Simulation summary

* Sc₇HfW₁₁SbO₄₈(010) surface in P1: r²SCAN surface energy 0.55 J/m^2
* AgMg₂GaTe₄ in I4̄2m: r2SCAN+rVV10 mass per unit volume 4.81 g/cm3, crystal binding energy relative to isolated atoms 3.13 eV per atom
* BaGd₂NiO₅ in Immm: r²SCAN maximum on-site magnetic moment 6.86 μ_B, magnetic polarization J 0.00 T, energetic preference for ferromagnetism over the lowest-lying alternative ordering -32 meV per magnetic atom
* CsRh2Sb2 in I4/mmm: r2SCAN+rVV10 volume 27.4 Å^3/atom
* TlLa₁₁Nb₄O₂₈ in Pm: HSE06 calculated band gap with SOC 3.46 eV, mass per unit volume 6.41 g/cm3, signed distance to the hull of all other phases (positive above) 21 meV per atom
* Zr3O2 in R-3c: r²SCAN elongation of the Wulff shape 1.05, flatness of the Wulff construction 1, weighted surface energy of the Wulff shape 1.70 J/m^2, formation energy of a 5 nm nanoparticle -2.096 eV per atom, degree of sphericity of the equilibrium crystal habit 0.95
* Li₃SrMnN₃ in R3̄: r²SCAN volume 11.6 Å^3/atom [experiment: volume = 11.82 Å³/atom (diffraction)]
* Lu2S3 in Ia-3: r²SCAN volume 23.9 Å^3/atom
* Zr₄AgHg₃ in I4/mmm: r²SCAN enthalpy of formation -0.20 eV per atom
* LuAgS₂(100) surface in Pnma: r²SCAN surface energy 0.57 J/m^2
* Nb10NiSi5 in I422: r²SCAN volume 16.0 Å^3/atom
* Ti₃CuO(010) surface in Cmcm: r²SCAN surface energy 2.03 J/m^2
* Cu₂₉Be₃Ge₄ in P31m: r²SCAN net spin moment 0.00 μB/atom
* Cd2O(SO4) in C2/c: r²SCAN net spin moment 0.00 μB/atom
* Tl₂La₂Ti₃O₁₀ in I4/mmm: r2SCAN+U+rVV10 volume 13.6 Å^3/atom
* SrLaAlGeO₆(112̄3) surface in R3: r²SCAN surface energy 1.44 J/m^2